- hafnium zirconium oxide (HfZrO4) (I-4m2, No. 119): r²SCAN volume 14.2 Å³ per atom
- CoNi3Si4 (Pm): PET-OMat-S (machine-learned potential) volume 12.0 Å³ per atom
- NaCrSe2 (R-3m): PBEsol volume 20.2 Å³ per atom [experiment: volume 20.50 Å³/atom (300 K, diffraction)]
- O6Si2Ti (C2, No. 5), +2% biaxial strain parallel to (100): PET-OMAD-S (machine-learned potential) volume 15.4 Å³ per atom
- tin magnesium oxide (SnMgO2) (P4mm, No. 99), at a pressure of 4 GPa: r²SCAN+D3(BJ) volume 15.2 Å³ per atom
- příbramite (CuSbSe2) (Pnma), -2% biaxial strain in the (010) plane: PW91 volume 24.1 Å³ per atom
- FeSi-type RhSi: r²SCAN volume 12.8 Å³ per atom [experiment: RhSi (P21/c): volume 13.04 Å³/atom (diffraction)]
- hafnium zirconium titanium oxide (Hf2ZrTiO8) (Amm2, No. 38): PBEsol volume 10.7 Å³ per atom